## Cu4ZnGe2 (P4/mmm)
PET-OMat-S (machine-learned potential) results
volume: 14.4 Å³/atom

## Ba2PbSnSe3S (Pm), uniaxial strain ε = -1% along [001]
PET-OMat-S (machine-learned potential) results
volume: 32.6 Å³/atom

## ilmenite-type calcium metastannate, uniaxial strain ε = -1% along [11-20]
HSE06 results
volume: 13.3 Å³/atom
measured: unstrained CaSnO3 (R-3): volume 13.29 Å³/atom (diffraction)

## Cs3Ag2Cl2Br3 (I4/mmm)
r2SCAN results
volume: 37.4 Å³/atom

## InAl3Sb2As2 (Cm), -0.8% equibiaxial strain in (010)
r²SCAN+D4 results
volume: 26.8 Å³/atom

## rock-salt GeC (Fm-3m)
PBEsol+D3(BJ) results
volume: 10.1 Å³/atom

## Sr2MgCu (P4mm)
rVV10 results
volume: 31.4 Å³/atom

## LiSr4B3N6 (Im-3m)
SOGGA11-X results
volume: 15.0 Å³/atom
measured: volume 14.80 Å³/atom (diffraction)